Calculated properties

r2SCAN meta-GGA predicts that 2H-SiC (P63mc) (-1.2% uniaxial strain along [1-100]) has a mean transverse strain of 0.159 %.
DFT (PBEsol) gives SrAl<sub>3</sub>Si (I4mm) a formation energy of -0.3 eV per atom.
r2SCAN meta-GGA gives ilmenite-type sodium niobate (+2% biaxial strain in the (0001) plane, other dimensions held) an energy relative to the unstrained cell of 9.814 meV/atom and a mean in-plane stress, positive in tension of 5.885 GPa.
HSE06+BSE predicts that lanthanum scandate (R-3) (remark: doubtful) has a binding energy of the lowest direct exciton of 0.603 eV, an energy of the lowest bright exciton of 5.162 eV and a refractive index at 589 nm with excitons of 2.161. Measurements on LaScO3 (Pnma) find a refractive index of 2.15 (film, ellipsometry at 400 nm).